Computed values

| crystal | symmetry | system | functional | remark | V/N [A^3/atom] | observed |
|---|---|---|---|---|---|---|
| Ta2Nb3As5 | C2/m | at 12 GPa | GGA-PBEsol | doubtful: the cells may differ in a second way, such as a distortion that only some of them made, so their differences needn't come from the stated change | 16.2 | - |
| Mo6SbS8 | R-3 | - | GFN1-xTB (tight binding) | - | 18.5 | - |
| Ti6AlSiC4 | P-6m2, hexagonal | - | PET-MAD-S 1.6 (machine-learned potential) | - | 12.4 | - |
| Pb2SnTiO6 | P4/mmm, tetragonal | at 12 GPa | GGA-PBEsol | - | 12.1 | - |
| ordered Zn0.5Hg0.5S0.5Se0.5 | R3m, rhombohedral | -1% uniaxial strain along [11-20] | Stillinger-Weber (force field) | - | 23.9 | - |
| LaHg2 | P6/mmm, hexagonal | -3% biaxial strain in the (0001) plane | GGA-PBEsol | - | 24.9 | unstrained LaHg2 (P6/mmm): volume = 25.83 Å³/atom (diffraction) |
| ordered Ta0.5Nb0.5P | P3m1, trigonal | - | GGA-PBEsol | - | 18.7 | - |
| ordered Sn0.125Si0.875 | P3m1, trigonal | - | r²SCAN | - | 21.7 | - |
| ordered GeS0.5Te0.5 | Pm, monoclinic | - | LDA | - | 23.5 | - |
| TaSiGe2 | P-4m2, tetragonal | - | revPBE | - | 24.5 | - |
| Mn3Co | P4/mmm | - | GGA-PBE | doubtful | 11.7 | - |
| ordered MoSe1.5Te0.5 | P-3m1, trigonal | - | PBE+D3(BJ) | - | 20.8 | - |
| BaPd2PAs | P4mm, tetragonal | - | SevenNet-l3i5 (machine-learned potential) | - | 22.4 | - |
| Na2GeO3 (sodium germanate) | Cmc21, orthorhombic | +2.25% biaxial strain in the (001) plane | GGA-PBEsol | - | 14.4 | unstrained Na2GeO3 (Cmc21): volume = 13.83 Å³/atom (diffraction) |
| tetragonal lead titanate | P4mm, tetragonal | +1% biaxial strain in the (110) plane | GGA-PBE | - | 14.2 | unstrained PbTiO3 (P4mm): volume = 12.62 Å³/atom (298 K, diffraction) |
| ordered Ga0.5Al0.5N | Cm, monoclinic | -2% biaxial strain in the (001) plane | GGA-PBE | - | 10.9 | - |
| Cs2KInI6 | Fm-3m | -1.2% biaxial strain in the (001) plane | GGA-PBE | - | 47.2 | - |
| SiO2 | C2 | - | GGA-PBEsol | - | 17.2 | SiO2 (P3221): volume = 13.03 Å³/atom (diffraction) |
| MgCu2O3 | Cmc21, orthorhombic | - | GGA-PBE | - | 12.0 | MgCu2O3 (Pmmn): volume = 9.94 Å³/atom (diffraction) |
| Zr2TiVSi4 | Pmmm | at 5 GPa | PET-MAD-S 1.6 (machine-learned potential) | doubtful: the cells may differ in a second way, such as a distortion that only some of them made, so their differences needn't come from the stated change | 15.5 | - |
| rhombohedral perovskite BiAlO3 | - | +2% biaxial strain in the (0001) plane | MACE-MPA-0 (machine-learned potential) | - | 12.0 | - |
| ordered Mg0.5Zn0.5O | P3m1, trigonal | +1% biaxial strain in the (0001) plane | rigid-ion Morse (force field) | - | 11.9 | - |
| ferroelectric orthorhombic zirconia | - | -1% biaxial strain in the (001) plane | CHGNet 0.3.0 (machine-learned potential) | - | 11.7 | unstrained ZrO2 (Pca21): volume = 11.28 Å³/atom (diffraction) |
| Nb2CSi | Pmmn, orthorhombic | at 6 GPa | GGA-PBE | - | 13.8 | - |